r2SCAN predicts that Ca₅B₃O₉F in Cm, No. 8 (uniaxially strained by +0.75% along [010]) has a lattice constant a of 8.103 angstrom, a b lattice parameter of 16.16 angstrom, a c of 3.528 angstrom, a ρ of 2.896 g/cm³, an average distance from each atom to its closest neighbor of 1.688 angstrom and a smallest first-neighbour distance of fluorine of 2.357 angstrom. Measurements on Ca5B3O9F (Cm) find a = 8.129, b = 16.051, c = 3.539 Å (diffraction structure determination, on the paper's own axes).
HSE06 predicts that Mg₂NF in R3̄m, No. 166 has a theoretical energy gap of 2.02 eV.
MS-B86bl gives BaCo2F6 in P-31m (+2.4% uniaxial strain along [11-20]) a total magnetic moment per atom of 0.67 μ_B/atom.
HSE06 predicts that HfAu₂Zn in Fm3̄m, No. 225 has a theoretical energy gap of 0.00 eV.